Within GGA-PBEsol, cobalt silver sulfide (Co₂AgS₄) in Fd-3m (pressure: 2.5 GPa) is found to have a mean atomic volume of 15.5 Å^3/atom. C₁₀H₁₂Cl₂AuN₄O₂ in P-1 was studied in rVV10, where its mean atomic volume equals 10.4 Å^3/atom. Within GGA-PBEsol, potassium sodium yttrium chloride (KNa₂YCl₆) in R3 (biaxially strained by +1.5% in the (0001) plane) is found to have a mean atomic volume of 27.9 Å^3/atom. Within HSE, the Ti-Pt-Bi compound Ti₃Pt₄Bi₄ in I-42m (biaxially strained by -2% in the (100) plane) is found to have a mean atomic volume of 22.1 Å^3/atom. Within GGA-PBEsol, TiNb2 in P63/mmc is found to have a mean atomic volume of 18.0 Å^3/atom. Within PET-MAD-S 1.6+D3(BJ) (machine-learned potential), lithium gallium selenide (LiGaSe₂) in I-42d is found to have a mean atomic volume of 22.9 Å^3/atom. Experimentally, LiGaSe2 (Pna21) has a volume of 22.98 Å³/atom (diffraction). Within PET-OMAD-S (machine-learned potential), the Pt-Ti compound PtTi in Pnma is found to have a mean atomic volume of 15.2 Å^3/atom. In the lab, PtTi (Pm-3m) shows a volume of 16.26 Å³/atom (diffraction). Within PET-OMAD-S (machine-learned potential), In₅C₃N in P6₃mc is found to have a mean atomic volume of 16.6 Å^3/atom. tin magnesium selenide (SnMgSe₂) in Pmmn was studied in r2SCAN+rVV10, where its mean atomic volume equals 28.2 Å^3/atom. CrAsSiO in Pmma was studied in SOGGA11, where its mean atomic volume equals 14.2 Å^3/atom. Within GGA-PBEsol, copper tin telluride (Cu₂SnTe₃) in Imm2 (pressure: 2 GPa) is found to have a mean atomic volume of 27.0 Å^3/atom. Within MACE-MPA-0 (machine-learned potential), the Ta-Ni compound Ta₃Ni₄ in I4/mmm (+2% [100] uniaxial strain) is found to have a mean atomic volume of 14.1 Å^3/atom. Within GGA-PBEsol, cesium uranium fluoride (CsUF₆) in R-3 is found to have a mean atomic volume of 19.4 Å^3/atom. Measurements on it find a volume of 19.58 Å³/atom (diffraction). BaAu2 in P6/mmm was studied in GGA-PBEsol, where its mean atomic volume equals 27.1 Å^3/atom. When it is measured, the volume is 27.44 Å³/atom (diffraction). hafnium zirconium nitride (HfZrN₂) in C2/m (biaxially strained by +1% in the (001) plane) was studied in GGA-PBEsol, where its mean atomic volume equals 11.7 Å^3/atom. TiRuSi in Pnma was studied in GGA-PBEsol, where its mean atomic volume equals 14.2 Å^3/atom. Experiment gives TiRuSi (Ima2) a volume of 14.16 Å³/atom (diffraction). the Ti-Pt-Al compound Ti₆PtAl₂ in P-62m was studied in GGA-PBEsol, where its mean atomic volume equals 16.4 Å^3/atom. Within SevenNet-0 (machine-learned potential), Ge₂Mg₂STe₃ in P4/mmm is found to have a mean atomic volume of 25.5 Å^3/atom. AgF₂H in R-3m was studied in DFT-LDA, where its mean atomic volume equals 13.3 Å^3/atom. Within WC, lead telluride (Pb₂Te₅) in C2/m (remark: doubtful: it relaxed to a cell whose proportions differ from the given one's by over 8%) is found to have a mean atomic volume of 32.8 Å^3/atom. cesium rubidium chromium fluoride (Cs₂RbCrF₆) in Fm-3m was studied in MS-B86bl, where its mean atomic volume equals 21.1 Å^3/atom. Within GAM, NpSi3 in P4/mmm is found to have a mean atomic volume of 14.5 Å^3/atom. Within PET-OMat-S+D3(BJ) (machine-learned potential), Zr₅SSe₉ in P3m1 is found to have a mean atomic volume of 24.1 Å^3/atom. Ag7Mg in Fmmm was studied in rMS-RPBEl, where its mean atomic volume equals 17.4 Å^3/atom. Within GGA-PBEsol, the Ru-In compound RuIn₃ in P4₂/mnm (biaxially strained by -0.75% in the (110) plane) is found to have a mean atomic volume of 21.8 Å^3/atom. Within GGA-PBEsol, the Ti-Ni compound Ti₂Ni₇ in C2/m is found to have a mean atomic volume of 11.5 Å^3/atom. Ag₂BaSiO₃Se in Cmm2 (biaxially strained by +1% in the (100) plane) was studied in PET-MAD-S 1.6 (machine-learned potential), where its mean atomic volume equals 18.0 Å^3/atom. La₂STeH₂ in P-3m1 was studied in HSE, where its mean atomic volume equals 20.2 Å^3/atom. Within r²SCAN, the Hf-V-Mn compound HfV₆Mn₂ in C2/m is found to have a mean atomic volume of 13.4 Å^3/atom. the Ni-Pt-In compound NiPt₆In in P4/mmm (biaxially strained by +1% in the (100) plane) was studied in GGA-PBEsol, where its mean atomic volume equals 15.0 Å^3/atom. Within SevenNet-0 (machine-learned potential), the Ru-Pt-Ni compound Ru₃PtNi₂ in Pmma is found to have a mean atomic volume of 13.4 Å^3/atom. Sn2ZnO2Cl2 in C2/m was studied in r²SCAN, where its mean atomic volume equals 20.1 Å^3/atom.